Computed values

When unstrained TiCo2Sn (Fm-3m) is measured, the ordered moment is 1.03 μB (for Co, Moment per Co). Within DFT (LDA), Heusler TiCo2Sn (+3% biaxial strain in the (110) plane, other dimensions held) is found to have a mean density of states in a window of roughly ±0.2 eV centred on EF of 0.825 states/eV per atom, an average Fermi velocity of 1.908 10⁵ m/s, a spin polarization around the Fermi energy of -14.06 %, a max. atomic spin moment ms of 0.831 μ_B, an elastic strain energy of 30.03 meV atom⁻¹ and a mean in-plane normal stress in the tension-positive convention of 11.66 GPa.
tetragonal SrCuTeF [P4/nmm, tetragonal] was studied in evGW@r²SCAN, where its calculated smallest direct gap equals 2.645 eV.
monoclinic W4BC [P2/c, monoclinic] (+1.5% biaxial strain in the (100) plane) was studied in CHGNet 0.3.0 (machine-learned potential), where its volume per atom equals 13.2 Å3/atom.
tetragonal Zr2CoZn [P4/mmm, tetragonal] was studied in r²SCAN+rVV10 (remark: not the ground state; doubtful), where its enthalpy of formation equals -0.21 eV atom⁻¹.